First-principles data

[r²SCAN] ZrPt [Cmcm]: heat of formation = -1.2 eV atom⁻¹ [experiment: formation enthalpy = -190 kJ/mol]
[optB86b-vdW] B1 LiH: heat of formation = -0.5 eV atom⁻¹ [experiment: formation enthalpy = -90.54 kJ/mol (powder, 298.15 K, National Bureau of Standards evaluation of thermochemical measurements)]
[PBEsol] monoclinic MoO2 [No. 14]: heat of formation = -2.0 eV atom⁻¹ [experiment: formation enthalpy = -588.9 kJ/mol (298 K)]
[r2SCAN+rVV10] Cu2Sb-type Mn2Sb: heat of formation = -0.2 eV atom⁻¹ [experiment: formation enthalpy = -7.8 kcal/mol (298 K)]